K3B6O10Br (No. 160) by a calculation of Eu²⁺'s light (r²SCAN+U ΔSCF and a learned potential's force constants) -> FWHM of the Eu²⁺ emission band at room temperature 290 meV
SrHI (No. 129) by a calculation of Eu²⁺'s light (r²SCAN+U ΔSCF and a learned potential's force constants) -> FWHM of the Eu²⁺ emission band at room temperature 326 meV
KAlF4 (No. 127) by a calculation of Eu²⁺'s light (r²SCAN+U ΔSCF and a learned potential's force constants) -> FWHM of the Eu²⁺ emission band at room temperature 231 meV